Simulation summary

eskolaite (chromia) was studied in LAK, where its computed least direct gap equals 3.01 eV. In experiments on Cr2O3 (corundum, R-3c), the smallest direct gap is 3.2 eV (film, 300 K, UV-Vis-IR absorption).
Cr3Si-type trimolybdenum silicide was studied in vdW-DF-cx, where its isotropic shear modulus equals 137 GPa, its isotropic Young's modulus equals 350 GPa, its isotropic Poisson's ratio equals 0.280, its elastic constant C11 equals 499 GPa, its elastic constant C12 equals 149 GPa and its elastic constant C13 equals 149 GPa. In the lab, Mo3Si (Pm-3n) shows a Young's modulus of 304.11 GPa and a C11 of 505 GPa (single crystal, nanoindentation).
Within PET-MAD (a learned potential that was trained on r2SCAN), at its own relaxed structure and not DFT's, arsenic triiodide (AsI3) [R-3] is found to have an energy of formation of -0.2 eV per atom. In the lab, it shows a formation enthalpy of -58 kJ/mol (298 K).
NaIn(TeO3)2 [Pbca] was studied in HSEsol, where its lattice constant a equals 8.168 Å, its lattice constant b equals 13.500 Å and its lattice constant c equals 10.599 Å. In the lab, NaIn(TeO3)2 (Pbca) shows a = 8.265, b = 13.568, c = 10.673 Å (298 K, diffraction, on the paper's own axes).
SbF3 [Ama2] was studied in PET-OMATPES (a learned potential that was trained on r2SCAN), at its own relaxed structure and not DFT's, where its energy of formation equals -2.5 eV per atom. In the lab, SbF3 (Ama2) shows a formation enthalpy of -217.2 kcal/mol, or -2.355 eV/atom (298 K).
CeB6 [Pm-3m] was studied in r²SCAN, where its energy of formation equals -0.6 eV per atom. As measured, it has a formation enthalpy of -81 kcal/mol (298 K).
Within r2SCAN+rVV10, B2 ZrRu is found to have a volume of 17 Å³ per atom. As measured, it has a volume of 17.16 Å³/atom (diffraction).
K3Nb2AsSe11 [Cc] was studied in GGA-PBE, where its lattice constant a equals 15.255 Å, its lattice constant b equals 13.465 Å, its lattice constant c equals 10.068 Å and its cell angle β equals 99.25 degrees.
L21 Ru2MnGa was studied in r2SCAN0, where its volume equals 13 Å³ per atom.
Within HISS, pyrite-type rhodium diselenide [Pa-3] (at the r2SCAN geometry) is found to have a computed band gap of 0.0 eV. As measured, RhSe2 (phase not stated) has an optical gap of 0.6 eV (298 K).
Heusler Mn2VAl [Fm-3m] was studied in optB86b-vdW, where its volume equals 12 Å³ per atom.
Within GGA-PBEsol, M'-type yttrium tantalate is found to have a volume of 12 Å³ per atom. In the lab, it shows a volume of 12.21 Å³/atom (diffraction).
Within HSE, cadmium oxide (CdO) [Fm-3m] is found to have a computed band gap of 0.9 eV. Experiment gives it a band gap of 0.8 eV (rock-salt, 298 K, indirect).
half-Heusler TiPtSn was studied in GGA-PBEsol, where its computed least direct gap equals 1.53 eV.
hcp chromium monohydride was studied in revTPSS, where its net moment equals 0.0 μB per atom.
Within HSE, monoclinic tungsten dioxide [P2_1/c] is found to have a spin moment of W of 0.00 μB.